r2SCAN meta-GGA gives Sr4PbTe4Se (space group Cm, No. 8) (remark: doubtful) an electron effective mass m* of 0.21 m_e.

r2SCAN meta-GGA predicts that Mg2PbSiPAs3 (space group P1, No. 1) (remark: without LO-TO splitting) has a highest optical phonon frequency at Γ of 439 cm-1.

HISS gives ScPt2Zn3 (space group P6/mmm, No. 191) a mean atomic volume of 16.2 A^3/atom.

r2SCAN meta-GGA predicts that Hf3ScTi4Sb4 (space group I4mm, No. 107) has a min. optical phonon freq. at Γ (imag. as negative) of 65.67 cm-1.

DFT (PBEsol) gives ScNiPdIn (space group F-43m, No. 216) (remark: without LO-TO splitting) a highest optical phonon frequency at Γ of 227 cm-1.

HSE06 hybrid DFT predicts that YVO4 (space group I41/amd, No. 141) (applied [001]–[100] shear of +3%) has a min. optical phonon freq. at Γ (imag. as negative) of 104.8 cm-1.

In experiments on Ba2BiTaO6 (R-3), the band gap is 3.2 eV (film, 40 nm, optical absorption). HSE06 hybrid DFT gives monoclinic Ba2BiTaO6 (uniaxial strain ∥ [001]: +2%) a calculated lowest direct bandgap of 3.429 eV.

HSE06 hybrid DFT gives Co2AlSi (space group P4/mmm) a calculated band-gap energy of 0.00 eV.

r2SCAN meta-GGA predicts that SrLaLiSSe2 (space group Cmcm, No. 63) has a min. optical phonon freq. at Γ (imag. as negative) of 51.00 cm-1.

DFT (PBEsol) gives Ba2CuNiGe6 (space group Amm2, No. 38) a Debye temperature ΘD from the average sound velocity of 315.5 K.

Stillinger-Weber (force field) gives Hg6SSeTe4 (space group P3m1, No. 156) a polycrystalline shear modulus in the Voigt-Reuss-Hill approximation of 15.93 GPa, a Young's modulus (Voigt–Reuss–Hill average) of 42.95 GPa, a single-crystal elastic constant C11 of 69.69 GPa, a single-crystal elastic constant C12 of 37.90 GPa, a single-crystal elastic constant C13 of 33.89 GPa and a single-crystal elastic constant C33 of 73.03 GPa.

rSCAN gives NbCu (space group Pmmn, No. 59) an electronic density of states near the Fermi level (within about 0.2 eV) of 0.542 states/eV per atom and a mean Fermi speed of 4.068 10⁵ m/s.